Calculated properties

HISS run on rhombohedral Ge6SiC in R3m, uniaxial strain ∥ [0001]: -0.5% finished: volume = 19.2 Å³ per atom
DFT-PBEsol run on SrGeF6 in R-3 (remark: doubtful) finished: volume = 16.8 Å³ per atom
hybrid DFT (HSE06) run on In2Ga3BSb6 in Pmm2 finished: volume = 28.8 Å³ per atom
DFT (r2SCAN) run on CrB-type scandium monosilicide, under 2.5 GPa finished: volume = 17.7 Å³ per atom
DFT-PBEsol run on columbite titanium dioxide, uniaxial strain ∥ [010]: +1.2% finished: volume = 10.2 Å³ per atom; vs observed: unstrained TiO2 (P42/mnm): volume = 10.40 Å³/atom (diffraction)
vdW-DF2 run on tetragonal CuZrTi4 in P4/mmm finished: volume = 18.2 Å³ per atom
DFT-PBEsol run on AuLiF6 in R-3 finished: volume = 12.7 Å³ per atom
DFT (r2SCAN) run on Zn2HfO4 in Imma finished: volume = 11.7 Å³ per atom
PET-OMat-S (machine-learned potential) run on CaIrCoSi2 in I-4m2 finished: volume = 16.1 Å³ per atom
DFT-PBEsol run on chalcopyrite copper gallium diselenide, uniaxial strain ∥ [100]: -1.6% finished: volume = 21.4 Å³ per atom; vs observed: unstrained CuGaSe2 (I-42d): volume = 21.76 Å³/atom (293 K, diffraction)
EAM (force field) run on TiAlAg2 in Cmcm (remark: doubtful: it relaxed to a cell whose proportions differ from the given one's by over 8%) finished: volume = 17.4 Å³ per atom
MACE-MPA-0+D3(BJ) (machine-learned potential) run on monoclinic NbCuO3 in C2/m, biaxially strained by -2% in the (001) plane finished: volume = 13.3 Å³ per atom; vs observed: unstrained NbCuO3 (C2/m): volume = 13.54 Å³/atom (diffraction)
DFT (r2SCAN) run on tetragonal FePdOTe in P4/nmm, uniaxial strain ∥ [110]: -1.5% (remark: doubtful: it relaxed to a cell whose proportions differ from the given one's by over 8%) finished: volume = 17.0 Å³ per atom
hybrid DFT (HSE06) run on cubic Cu4AgRh in F-43m finished: volume = 13.1 Å³ per atom
PET-OMAD-S+D3(BJ) (machine-learned potential) run on orthorhombic ordered Cs0.75Rb0.25Br in Cmmm, uniaxial strain ∥ [001]: +3% finished: volume = 42.4 Å³ per atom
DFT (LDA) run on trigonal Al2CaC2 in P-3m1 finished: volume = 12.5 Å³ per atom
optB88-vdW run on tetragonal CuCdOS in P4/nmm, biaxially strained by +1.5% in the (100) plane finished: volume = 16.8 Å³ per atom
MACE-MPA-0 (machine-learned potential) run on Sr2IrZn in Cm finished: volume = 32.9 Å³ per atom
OFR2 run on Zn2Si in Fm-3m, -1% biaxial strain in the (001) plane finished: volume = 16.3 Å³ per atom
MACE-MPA-0+D3(BJ) (machine-learned potential) run on trigonal YSbO2S in P3m1 finished: volume = 16.8 Å³ per atom
HISS run on CdZnHg2SeTe3 in Cm finished: volume = 31.5 Å³ per atom
hybrid DFT (HSE06) run on orthorhombic Au2KPSe4 in I222, under 4.5 GPa finished: volume = 24.4 Å³ per atom
SG4 run on Hf3RuCN3 in Pm-3m finished: volume = 11.2 Å³ per atom
DFT (r2SCAN) run on triclinic MgRbAsBrCl5 in P1 finished: volume = 30.7 Å³ per atom
DFT (r2SCAN) run on Rb2PoI6 in I4/m finished: volume = 46.1 Å³ per atom
r²SCAN+D3(BJ) run on 2H-niobium disulfide, biaxially strained by -2.4% in the (0001) plane finished: volume = 18.4 Å³ per atom
rVV10 run on Re3SnS6Se2 in P3m1 finished: volume = 20.6 Å³ per atom
DFT-PBEsol run on cubic CuMoFr2I6 in Fm-3m, under 0.5 GPa (remark: not the ground state) finished: volume = 35.2 Å³ per atom
hybrid DFT (HSE06) run on trigonal CdYCsBr6 in P312 finished: volume = 41.5 Å³ per atom
HISS run on rhombohedral barium fluorosilicate in R-3m, uniaxial strain ∥ [0001]: +3% finished: volume = 13.4 Å³ per atom; vs observed: unstrained BaSiF6 (R-3m): volume = 13.08 Å³/atom (diffraction)
GAM run on trigonal Al2W3Ti3C4 in P3m1 finished: volume = 11.9 Å³ per atom
rigid-ion Morse (force field) run on TiGeO4 in Pmma, 2 + 2 superlattice finished: volume = 10.8 Å³ per atom